First-principles data

Q: What does r2SCAN meta-GGA give for orthorhombic Ga4AlN4Sb in Imm2, #44?
A: The DOS within ~0.4 eV of E_F is 0.123 states/eV per atom and the highest phonon frequency at q = 0 for the cell used in the calculation is 658.1 1/cm.

Q: What does PET-MAD-S 1.6 (machine-learned potential) give for Cd4SO3 in P63mc?
A: The C44 is 13.55 GPa, the highest phonon frequency at q = 0 for the cell used in the calculation is 461.7 1/cm, the ν_H is 0.434, the v_L (polycrystal) is 4.235 km/s, the polycrystalline transverse sound velocity is 1.443 km/s and the Debye temperature (elastic) is 186.0 K.

Task: estimate the TASK result for orthorhombic In5N2P2As in Imm2, #44.
Answer: calculated band gap E_g 0.47 eV

Q: What does PET-OMAD-S (machine-learned potential) give for MgRhZn in Amm2 (+3% biaxial strain in the (100) plane, other dimensions held)?
A: The wavenumber of the lowest-lying optical phonon at the Brillouin zone centre (negative if imaginary) is 66.14 1/cm.

Task: estimate the r2SCAN meta-GGA result for orthorhombic YAgS2 in P212121, #19.
Answer: V/N 22.2 Å^3/atom

Task: estimate the vdW-DF2 result for cubic ZnO (zinc monoxide) in F-43m, #216 (+0.8% (110) biaxial strain).
Answer: V/N 13.2 Å^3/atom
When unstrained ZnO (P63mc) is measured, the volume is 11.90 Å³/atom (293 K, diffraction).

Q: What does MACE-MPA-0 (machine-learned potential) give for orthorhombic Ba6ZrTe3Se5 in Fmm2, #42?
A: The arithmetic mean of the Voigt and Reuss shear moduli is 18.86 GPa, the Hill Young's modulus E_H is 47.30 GPa, the ν_H is 0.254, the v_L (polycrystal) is 3.503 km/s, the polycrystalline transverse sound velocity is 2.012 km/s and the Debye temperature (elastic) is 194.2 K.

Q: What does GGA-PBEsol give for tetragonal Rb2Ca2SbBi in P4mm, #99 (+1.5% axial strain in the [100] direction) (remark: doubtful)?
A: The one-third of the trace of the high-frequency dielectric tensor is 6.643 and the long-wavelength index of refraction (isotropic average) is 2.577.

Q: What does r2SCAN meta-GGA give for Hf2TiRh3 in P4/mmm (remark: doubtful: two programs disagree under PBEsol)?
A: The direction-averaged ω_p is 4.685 eV, the Drude plasma energy ħω_p along the c axis is 3.071 eV, the direction-averaged ρλ is 9.869 10⁻¹⁶ Ω m² and the c-axis resistivity–mean free path product is 21.72 10⁻¹⁶ Ω m².

Q: What does r2SCAN meta-GGA give for MgGa4O7 in C2/c (at 1.5 GPa)?
A: The wavenumber of the lowest-lying optical phonon at the Brillouin zone centre (negative if imaginary) is 74.01 1/cm, the one-third of the trace of the high-frequency dielectric tensor is 3.213 and the long-wavelength index of refraction (isotropic average) is 1.792.

Q: What does HSE06 hybrid DFT give for cubic CsBH4 (cesium tetrahydridoborate) in F-43m, #216?
A: The calculated min. direct gap is 6.927 eV.

Task: estimate the HSE06 hybrid DFT result for monoclinic ZnGaAlS2O2 in C2, #5 (+2% (001) biaxial strain).
Answer: maximum distance from Al to its first-shell neighbors 1.784 Å and strain perpendicular to the (001) plane -1.079 %

Task: estimate the GGA-PBEsol result for orthorhombic Ru2Ir2Co in Immm, #71.
Answer: formation energy per atom 0.04 eV/atom

Q: What does HSE06 hybrid DFT give for monoclinic CsAgCdO2 in C2/m, #12 (with the lattice vectors of CsNaCdO2)?
A: The wavenumber of the lowest-lying optical phonon at the Brillouin zone centre (negative if imaginary) is 22.13 1/cm.

Task: estimate the r2SCAN+D3(BJ)-ATM result for monoclinic ordered MgCl0.5I1.5 in Pm, #6.
Answer: calculated band gap E_g 4.08 eV

Task: estimate the r2SCAN meta-GGA result for triclinic AgMnAlTe3 in P1, #1.
Answer: net magnetic moment μ 0.00 μB/atom

Task: estimate the r2SCAN meta-GGA result for tetragonal ordered Sr0.5Ca0.5O in P4/mmm, #123 (at a pressure of 6 GPa).
Answer: wavenumber of the lowest-lying optical phonon at the Brillouin zone centre (negative if imaginary) 154.0 1/cm, mean phonon thermal conductivity κ_ph at a temperature of 300 K 14.50 W/(m K), κ_lat ⊥ c at room temperature 15.24 W/(m K), phonon thermal conductivity along the c-axis at room temperature 13.00 W/(m K) and directionally averaged lattice thermal conductivity at room temperature without isotope scattering 14.66 W/(m K)

Q: What does GGA-PBEsol give for orthorhombic HfZr2O in Cmmm, #65?
A: The wavenumber of the lowest-lying optical phonon at the Brillouin zone centre (negative if imaginary) is 131.4 1/cm, the electron-phonon coupling parameter is 0.298 and the 300 K electron mean free path is 7.687 nm.

Q: What does HSE06 hybrid DFT give for cubic Ru2AlSi in Fm-3m, #225 (+1% axial strain in the [110] direction)?
A: The DOS within ~0.2 eV of E_F is 0.216 states/eV per atom, the average v_F is 10.44 10⁵ m/s, the elastic strain energy is 1.098 meV per atom and the uniaxial stress (+ tensile, − compressive) is 3.068 GPa.

Q: What does HLE16 give for Ga5Sb3Te3 in Pmm2?
A: The calculated band gap E_g is 0.17 eV.

Task: estimate the MS-PBEl result for tetragonal AgAuCuPSe4 in I-4, #82.
Answer: V/N 23.3 Å^3/atom

Task: estimate the r2SCAN+D3(BJ)-ATM result for orthorhombic La2ZrScGe2 in Immm, #71 (at a pressure of 2 GPa).
Answer: V/N 24.7 Å^3/atom

Q: What does HSE06 hybrid DFT give for rhombohedral In3Al2P3As2 in R3m, #160 (at a pressure of 6 GPa)?
A: The cell parameter a is 4.008 Å, the cell parameter along the c axis is 49.30 Å, the mass per unit volume is 4.657 g/cc, the mean nearest-neighbour (NN) spacing is 2.427 Å, the shortest In–neighbor distance in the first coordination shell is 2.474 Å and the maximum distance from In to its first-shell neighbors is 2.558 Å.

Q: What does r2SCAN meta-GGA give for trigonal Mo2Zn in P-3m1, #164?
A: The bulk resistivity at room temperature is 11.4 μΩ·cm.